## TaLiO3 (space group P-1), sulfur on the oxygen site (site 2 of 3), substitution level 1/18
r²SCAN results
theoretical max. energy gap near EF: 3.846 eV
theoretical gap between the highest occupied and lowest unoccupied levels: 3.846 eV
observed: undoped TaLiO3 (near-stoichiometric ferroelectric TaLiO3, R3c): optical gap 4.7 eV (UV-visible-NIR absorption)

## kesterite-type SnZnCu2Se4, rhenium on the copper site (site 1 of 2), substitution level 1/10
HSE results
theoretical max. energy gap near EF: 0.464 eV
theoretical gap between the highest occupied and lowest unoccupied levels: 0.000 eV
observed: undoped SnZnCu2Se4 (tetragonal, I-4): band gap 1.0 eV

## cubic perovskite YbCsBr3, iodine on the bromine site, substitution level 1/24
HSE results
remark: doubtful
theoretical max. energy gap near EF: 2.925 eV
theoretical gap between the highest occupied and lowest unoccupied levels: 2.925 eV

## Cd4Zn4Se7Te (space group Pm), neutral Se vacancy (site 5 of 7), 32-atom cell
GAM results
theoretical max. energy gap near EF: 1.105 eV
theoretical gap between the highest occupied and lowest unoccupied levels: 1.105 eV

## Fe2MgBa3O9 (space group P-3m1), neutral missing iron atom, simulation box of 30 atoms
r2SCAN+rVV10 results
theoretical max. energy gap near EF: 0.379 eV
theoretical gap between the highest occupied and lowest unoccupied levels: 0.379 eV

## HfSnO4 (space group I-4m2)
DFT-LDA results
theoretical max. energy gap near EF: 3.119 eV
theoretical gap between the highest occupied and lowest unoccupied levels: 3.119 eV

## Cu2ZnSiO4 (space group C2/m), S substituting for O (4-fold site), 1 in 16
r²SCAN results
theoretical max. energy gap near EF: 1.426 eV
theoretical gap between the highest occupied and lowest unoccupied levels: 1.426 eV

## Mg3BN3 (space group P63/mmc), Te substituting for B, 1 in 6
r2SCAN+rVV10 results
theoretical max. energy gap near EF: 0.552 eV
theoretical gap between the highest occupied and lowest unoccupied levels: 0.552 eV